DFT results

compound & space group & case & lab value & functional & remark & result \\
\hline
chalcopyrite magnesium germanium arsenide & - & at 4.5 GPa & - & PET-OMat-S+D3(BJ) (machine-learned potential) & - & lowest optical-branch frequency at the BZ center (negative for an imaginary mode) 44.07 cm-1 \\
trigonal CaRbSbI6 & P312 & -0.75% biaxial strain in the (0001) plane & - & SG4 & without LO-TO splitting & maximum zone-center phonon frequency (no LO-TO splitting) 191 cm-1 \\
tetragonal TaMoO4 & P-42_1m & - & - & CHGNet 0.3.0 (machine-learned potential) & doubtful: it relaxed to a cell whose proportions differ from the given one's by over 8% & Voigt–Reuss–Hill shear modulus 50.38 GPa; Young's modulus (Voigt–Reuss–Hill average) 137.9 GPa; C11 208.8 GPa; C12 168.9 GPa; C13 140.5 GPa; C33 264.1 GPa \\
Mo2Si & I4/mcm & - & - & HSE03 & - & D(E) averaged from about 0.2 eV below to about 0.2 eV above E_F 0.612 states/eV per atom \\
monoclinic MgCdSSe & Cm & - & - & DFT-r2SCAN & - & lowest optical-branch frequency at the BZ center (negative for an imaginary mode) 38.45 cm-1; average electronic part of the relative permittivity 4.852; directionally averaged long-wavelength refractive index 2.203 \\
hexagonal GaTa2B & P6_3/mmc & - & - & DFT-r2SCAN & - & atomic volume 14.8 Å³ per atom \\
rhombohedral Cd7Se5Te2 & R3m & - & - & PET-OMat-S+D3(BJ) (machine-learned potential) & - & lowest optical-branch frequency at the BZ center (negative for an imaginary mode) 14.58 cm-1; mean phonon thermal conductivity κ_ph at a temperature of 300 K 2.547 W m⁻¹ K⁻¹; κ_ph(300 K) perpendicular to the c axis 2.542 W m⁻¹ K⁻¹; c-axis κ_lat at 300 K 2.556 W m⁻¹ K⁻¹; average κ_L at 300 K (isotopically pure) 2.577 W m⁻¹ K⁻¹ \\
orthorhombic MoHfGe & Pnma & +1.5% uniaxial strain along [010], other dimensions held & - & SevenNet-l3i5 (machine-learned potential) & without LO-TO splitting & maximum zone-center phonon frequency (no LO-TO splitting) 264 cm-1 \\
monoclinic CdBa2C3N6 & C2/m & - & - & DFT-HSE06 & - & computed VBM–CBM gap 3.86 eV \\
cubic InNiPtHf & F-43m & - & - & DFT-PBEsol & - & heat of formation -0.63 eV/atom \\
monoclinic GaInMg2Li2O6 & C2 & - & - & DD-r²SCANH & - & computed VBM–CBM gap 6.21 eV \\
NaCl-type scandium monosulfide & - & -0.75% uniaxial strain along [001] & unstrained ScS (Fm-3m): volume 17.23 Å³/atom (diffraction) & M06-SX & - & atomic volume 17.5 Å³ per atom \\
tetragonal ScFe2MoN & P4/mmm & - & - & mBEEF & not the ground state & D(E) averaged from about 0.2 eV below to about 0.2 eV above E_F 0.485 states/eV per atom; spin polarization near the Fermi level -72.74 %; highest spin magnetic moment among all atomic sites 2.312 Bohr magnetons \\
SnPb3STeSe2 & Pmm2 & +1% uniaxial strain along [100] & - & DFT-PBEsol & without LO-TO splitting & maximum zone-center phonon frequency (no LO-TO splitting) 177 cm-1 \\
epsilon-tricobalt nitride & - & - & - & PBEsol+SOC & - & D(E) averaged from about 0.2 eV below to about 0.2 eV above E_F 1.219 states/eV per atom; highest spin magnetic moment among all atomic sites 0.830 Bohr magnetons; maximum on-site orbital magnetic moment (absolute value) 0.028 Bohr magnetons \\
hexagonal GaAgZr & P-6m2 & - & - & PET-OMAD-S (machine-learned potential) & - & atomic volume 17.8 Å³ per atom \\